compound & symmetry & observed & method & result \\
\hline
orthorhombic Mg2CdSeS2 & Cmc21, orthorhombic & - & r2SCAN+rVV10 & G 18 GPa; tensile modulus 48 GPa \\
rhombohedral ordered Cd0.8Zn0.2Se & R3m, rhombohedral & - & r2SCAN+rVV10 & κL along the highest-κ direction at 300 K (r2SCAN, BTE) 4.35 W m-1 K-1 \\
chalcopyrite CdSnAs2(103) surface & I-42d, tetragonal & - & r2SCAN+rVV10 & E_surf 0.7 J/m² \\
MgZn4Te5 & I-4 & - & r2SCAN & ρ_calc 5.19 g/cm^3; formation energy ΔEcp relative to the most competing phases 9 meV per atom; cohesive energy 2.55 eV atom⁻¹ \\
Sr2La2MgSn3O12 & P1 & - & Boltzmann equation in r2SCAN & r2SCAN BTE coherent share of κ_lat at 300 K 11.81 %; max-to-min anisotropy ratio of the phonon thermal conductivity at 300 K from r²SCAN BTE calculations 1.15; worst-direction phonon thermal conductivity kph at 300 K (Boltzmann transport, r2SCAN) 3.77 W m-1 K-1; mean fractional phonon linewidth at T = 300 K from r²SCAN Boltzmann transport calculations 2.64 %; average lattice thermal conductivity at 300 K (r2SCAN) 4.13 W m-1 K-1 \\
hexagonal Sr3(BO3)As & P63/mmc, hexagonal & - & Boltzmann equation in r2SCAN+rVV10 & r2SCAN BTE coherent share of κ_lat at 300 K 4.47 %; max-to-min anisotropy ratio of the phonon thermal conductivity at 300 K from r²SCAN BTE calculations 1.15; worst-direction phonon thermal conductivity kph at 300 K (Boltzmann transport, r2SCAN) 2.91 W m-1 K-1; mean fractional phonon linewidth at T = 300 K from r²SCAN Boltzmann transport calculations 1.82 %; directionally averaged lattice thermal conductivity κL at 300 K from the r2SCAN phonon BTE 3.20 W m-1 K-1 \\
tetragonal ordered Ge0.5Si0.5S2 & I-4, tetragonal & - & r2SCAN+rVV10 & bulk modulus K 30 GPa \\
alpha-quartz SiO2 & P3221 & volume = 12.58 Å³/atom (diffraction) & r2SCAN+rVV10 & volume 12 Å3/atom \\
Y4Pd3Ga & Pmm2 & - & G₀W₀@r2SCAN & inelastic lifetime τ of 2 eV electrons in the G0W0 approximation 4.0 fs; G0W0 electron inelastic mean free path at 2 eV 1.2 nm; G0W0 electron inelastic mean free path at 5 eV 0.4 nm; G0W0 hole lifetime at 2 eV 4.8 fs; inelastic scattering length of holes at 2 eV in the G0W0 approximation 1.2 nm \\
hexagonal Ca3As2P & P-62m, hexagonal & - & r2SCAN+rVV10 & volume 25 Å3/atom \\
hexagonal Co2Ge & P63/mmc, hexagonal & - & r2SCAN, with independent particles & optical constant k of the film at 365 nm 2.16; n (film, λ = 365 nm) 2.46 \\
tetragonal Ca4MnO5 & I4/m, tetragonal & - & r2SCAN+U & magnetization M 0.0 μB/atom \\
monoclinic Ba2Sn3S8 & C2/m, monoclinic & - & HSE06 & highest Γ-point phonon frequency without LO–TO splitting (HSE06) 337 1/cm; IR intensity of the strongest mode (HSE06) 1439 km/mol per formula unit; volume-normalised total infrared band strength at the HSE06 level 14.98 km/mol per Å³; relative contribution of the most intense peak to the total infrared intensity at the HSE06 level 27 %; strongest IR-active phonon frequency from the HSE06 hybrid functional 186 1/cm \\
spinel ZnSc2Se4 & - & - & r2SCAN+rVV10 & G 30 GPa; tensile modulus 78 GPa \\
orthorhombic MnIn2F6 & Imma, orthorhombic & - & r2SCANh & calculated smallest valence-to-conduction band separation at the same k-point 2.99 eV; ρ_calc 3.96 g/cm^3; formation energy ΔEcp relative to the most competing phases 40 meV per atom \\
ErSiO & R-3m & - & r2SCAN, quasi-harmonic to first order & direction-averaged linear expansion coefficient αL(300 K) computed with the r2SCAN functional 7.4 ppm/K; average linear thermal expansion coefficient from 300 to 1000 K calculated with r2SCAN 8.4 ppm/K; r2SCAN Grüneisen parameter γ at 300 K 1.25; thermal pressure coefficient αK_T at 300 K calculated with r²SCAN 2.59 MPa/K; αa (300 K, r2SCAN) 6.0 ppm/K; coefficient of thermal expansion αb in the b direction at 300 K calculated with r2SCAN 6.0 ppm/K \\